Computed values

| Compound | Space group | Case | Functional | Remark | Result | observed |
|---|---|---|---|---|---|---|
| Pb$_2$SiSe$_4$ | #14 | +0.75% biaxial strain in the (001) plane | GFN1-xTB (tight binding) | - | average volume per atom 25.5 Å3/atom | unstrained Pb2SiSe4 (P21/c): volume 27.97 Å³/atom (diffraction) |
| Y$_3$Fe$_2$Ga$_9$ | #12 | - | DFT (PBE) | - | maximum spin magnetic moment on a single atom 1.730 μB | - |
| GaN | - | - | DFT (PBEsol) | - | a 3.181 Å; cell length c 5.184 Å; density 6.120 g/cc; ⟨d$_{NN}$⟩ 1.945 Å; minimum distance from Ga to any other atom 1.945 Å | a = 3.19, c = 5.19 Å (hexagonal), density 6.1 g/cm³ (wurtzite, 300 K) |
| ordered W$_{0.5}$Mo$_{0.5}$Se$_2$ | - | free-standing 2D crystal | DFT (PBEsol) | - | theoretical smallest valence-to-conduction band gap at the same k-point 1.583 eV | - |
| TaN | P63/mmc | -4.5% biaxial strain in the (0001) plane | r2SCAN meta-GGA | - | average volume per atom 10.0 Å3/atom | unstrained TaN (P63/mmc): volume 9.89 Å³/atom (diffraction) |
| ordered Ba$_{0.5}$Sr$_{0.5}$TiO$_3$ | #38 | +3% biaxial strain in the (001) plane | PET-OMat-S (machine-learned potential) | - | average volume per atom 13.5 Å3/atom | - |
| ordered Ti$_{0.5}$Hf$_{0.5}$C | #186 | - | SCAN | doubtful | density of states N(E) averaged over approximately E$_F$ ± 0.2 eV 0.061 states/eV per atom | - |
| WMo$_2$N$_3$ | #187 | - | DFT-LDA | - | density of states N(E) averaged over approximately E$_F$ ± 0.4 eV 0.452 states/eV per atom | - |
| ZrPtSe4 | P2/c | -1% biaxial strain in the (100) plane | PBE+D3(BJ) | - | lowest zone-center optical phonon frequency (negative if imaginary) -64.08 1/cm | - |
| ReMo₂NbS₈ | - | ultrathin sheet, +2% biaxial strain in its plane | HSE06 hybrid DFT | - | VBM depth below vacuum 5.93 eV | - |
| ordered ZnS$_{0.5}$Te$_{0.5}$ | #156 | -2.25% biaxial strain in the (11-20) plane | DFT (PBEsol) | - | a 3.992 Å; cell length c 6.496 Å; density 5.269 g/cc; ⟨d$_{NN}$⟩ 2.374 Å; distance from zinc to the closest atom in its first coordination shell 2.290 Å; largest Zn–ligand distance in the first coordination shell 2.595 Å | - |
| GeSiO4 | P2 | -0.5% uniaxial strain along [001] | r2SCAN meta-GGA | - | m$_e$* 0.51 m0 | - |
| Cs$_2$SnBr$_2$I$_4$ | #44 | +0.8% uniaxial strain along [001] | PET-OMAD-S (machine-learned potential) | - | average volume per atom 40.8 Å3/atom | - |
| Zr3Al3C5 | P63/mmc | - | DFT (PBEsol) | - | density 5.211 g/cc; ⟨d$_{NN}$⟩ 2.137 Å; a 3.334 Å; cell length c 27.46 Å; ⟨d$_{NN}$⟩ (Zr site, 6-fold coordination) 2.374 Å | density 5.02 g/cm³ (ceramic), a = 3.347, c = 27.642 Å (powder, X-ray diffraction) |
| Sb | Im-3m | - | PET-OMat-S (machine-learned potential) | - | Hill shear modulus 17.27 GPa; Young's modulus (Voigt–Reuss–Hill average) 47.38 GPa; Hill-averaged Poisson ratio 0.372; isotropic aggregate V$_P$ 3.379 km/s; polycrystalline shear wave velocity 1.526 km/s; Debye temperature Θ$_D$ from the average sound velocity 170.2 K | Sb (A7, R-3m): shear modulus 20.7 GPa; Sb (R-3m): Young's modulus 78 GPa (293 K), Poisson's ratio 0.33 (293 K), transverse speed of sound 1.73 km/s (293 K), Debye temperature 200 K (calorimetric, heat capacity Debye fit); Sb (rhombohedral, R-3m): longitudinal speed of sound 3140 m/s (293 K) |
| BiIn$_3$O$_6$ | #146 | - | SevenNet-0+D3(BJ) (machine-learned potential) | - | lowest zone-center optical phonon frequency (negative if imaginary) 103.6 1/cm | - |
| ordered PbS$_{0.5}$Te$_{0.5}$ | #166 | -0.5% biaxial strain in the (11-20) plane | DFT (PBEsol) | - | average volume per atom 29.1 Å3/atom | - |
| MnPSe$_3$ | #12 | on the lattice of MnPS3 | LDA+U | - | net magnetic moment μ 0.00 μB per atom | - |
| HfSi$_3$C$_2$Ge$_2$ | #156 | - | DFT (PBE) | - | density of states N(E) averaged over approximately E$_F$ ± 0.2 eV 0.275 states/eV per atom | - |
| Ce$_2$BiAlO$_6$ | #123 | - | DFT (PBE) | doubtful: it includes the strain energy of another functional's geometry | ΔH$_f$ -2.24 eV per atom | - |
| LaSc2YO6 | R32 | - | HSE06 hybrid DFT | - | theoretical smallest valence-to-conduction band gap at the same k-point 5.615 eV | - |
| Tl4V2O7 | P-3m1 | +2% uniaxial strain along [1-100], other dimensions held | r2SCAN meta-GGA | doubtful | m$_e$* 1.41 m0 | - |
| ordered In$_{0.5}$Al$_{1.5}$O$_3$ | #146 | +1.5% biaxial strain in the (10-10) plane, other dimensions held | DFT (PBE) | - | ⟨d$_{NN}$⟩ 1.925 Å; distance from aluminum to the closest atom in its first coordination shell 1.890 Å; largest Al–ligand distance in the first coordination shell 2.078 Å | - |
| TlInAs$_2$ | #123 | - | DFT (PBEsol) | - | density of states N(E) averaged over approximately E$_F$ ± 0.2 eV 0.399 states/eV per atom; mean Fermi speed 7.973 10⁵ m/s | - |
| Li$_2$CdSn | #225 | - | DFT (PBE) | - | lowest zone-center optical phonon frequency (negative if imaginary) 85.36 1/cm | - |
| ordered InSe$_{0.25}$S$_{0.75}$ | #1 | +1.5% biaxial strain in the (001) plane | r²SCAN+D3(BJ) | - | largest Se–ligand distance in the first coordination shell 2.692 Å; strain along the (001) plane normal -0.501 % | - |
| Ba$_4$BiAsSb$_2$O$_{12}$ | #139 | -1% uniaxial strain along [001] | DFT (PBEsol) | - | a 5.917 Å; cell length c 16.73 Å; density 7.192 g/cc; ⟨d$_{NN}$⟩ 2.180 Å; distance from barium to the closest atom in its first coordination shell 2.935 Å; largest Ba–ligand distance in the first coordination shell 2.989 Å | - |
| stannite Cu2CdGeSe4 | I-42m | +1.5% biaxial strain in the (110) plane, other dimensions held | PET-OMAD-S (machine-learned potential) | - | elastic strain energy 4.398 meV/atom; avg. in-plane stress (+ = tension) 2.008 GPa | - |
| SnSi$_2$Ge$_3$ | #119 | +3% biaxial strain in the (001) plane, other dimensions held | PET-OMAD-S (machine-learned potential) | - | elastic strain energy 18.11 meV/atom; avg. in-plane stress (+ = tension) 3.880 GPa | - |
| Cr$_4$C$_3$N | #221 | - | DFT (PBEsol) | not the ground state | lowest zone-center optical phonon frequency (negative if imaginary) 161.1 1/cm | - |
| ordered W$_{0.25}$Mo$_{0.75}$Se$_{0.25}$Te$_{1.75}$ | #156 | - | DFT-LDA | - | average volume per atom 23.5 Å3/atom | - |
| MnAl2O4 spinel | Fd-3m | - | HSEsol | - | net magnetic moment μ 0.00 μB per atom | - |